Calculations on Ba2AgPuO6 in #87 with r²SCAN+U yield an absolute value of the spin moment μ_S at the Pu site (SOC included) of 1.23 μB.
Calculations on RbSnGeCl5 in C2/c with r²SCAN+rVV10 yield a V_zz at the Rb nucleus of 2.87 ×10²¹ V/m², a η_Q(Rb) of 0.04, a size of the Rb NMR quadrupolar coupling C_Q of 9.28 MHz, a highest NQR transition frequency for Rb of 4.64 MHz, a V_zz at the Sn nucleus of 8.78 ×10²¹ V/m² and a η_Q(Sn) of 0.44.
Calculations on Tl3VS4 in #217 with r²SCAN+rVV10 yield an average volume of thallium atoms by Bader partitioning of 28.3 Å³, an average volume of vanadium atoms by Bader partitioning of 9.8 Å³ and an average volume of sulfur atoms by Bader partitioning of 29.1 Å³.
With r²SCAN+rVV10, we obtain for CaAuBi in #186 an average volume of calcium atoms by Bader partitioning of 14.5 Å³, an average volume of gold atoms by Bader partitioning of 29.6 Å³ and an average volume of bismuth atoms by Bader partitioning of 33.0 Å³.
With r2SCAN, we obtain for TaNb3Ru4 in #123 an average partial charge on tantalum by Bader partitioning of 1.31 e, an average partial charge on niobium by Bader partitioning of 1.10 e and an average partial charge on ruthenium by Bader partitioning of -1.15 e.
Calculations on Ti2PdZn8 in #12 with r2SCAN (remark: metallic, and in good metals electrons carry most of the heat) yield a Pugh ratio (K/G) of 2.64, a P-wave velocity V_P of 4.75 km s⁻¹, a shear wave velocity of 2.38 km s⁻¹, a Debye-averaged speed of sound of 2.67 km s⁻¹, a Debye characteristic temperature of 326 K and a minimum phonon thermal conductivity of 0.89 W/m·K.
Calculations on IrCuGe4 in #140 with r2SCAN yield an average interband contribution to Im(ε) in the 800–2500 nm range of 31.
With r2SCAN, we obtain for Er4Ni13C4 in #65 an atomic volume of 12.4 Å3/atom. When it is measured, the volume is 12.86 Å³/atom (diffraction).
Calculations on Cs2ZrBr2F4 in #139 with r²SCAN+rVV10 yield a d_NN(Zr–F) of 2.00 Å, a d_NN(Zr–Br) of 2.66 Å and a d_NN(Cs–F) of 3.42 Å.
With r2SCAN, we obtain for NaUVO6 in #14 an effective hole mass parallel to b of 2.4 mₑ, an effective mass of holes at 2° to the a-axis of 3.0 mₑ and a m_h* (2° from c*) of 6.2 mₑ.
Calculations on ThAu2Si2 in #139 with r2SCAN yield a heat of formation of -0.57 eV per atom.
Calculations on SrCa2PdPt6B2 in #166 with r2SCAN yield a reflectance at 450 nm of 50 %, a reflectance at 550 nm of 55 %, a reflectance at 633 nm of 62 % and a reflectance at 650 nm of 63 %.
With r2SCAN, we obtain for Ag2AuF in #160 a reflectance at 450 nm of 34 %, a reflectance at 550 nm of 45 %, a reflectance at 633 nm of 76 % and a reflectance at 650 nm of 77 %.
With HSE06, we obtain for BaSm2Ti3O10 in Cmcm (remark: 4f levels left out) a theoretical minimum direct band gap of 3.62 eV.
Calculations on Rb2SbBr5 in #107 with r²SCAN+rVV10 yield a heat of formation of -1.35 eV per atom.
Calculations on Ba2InGa4Al3 in #115 with r2SCAN yield a compression modulus of 53 GPa.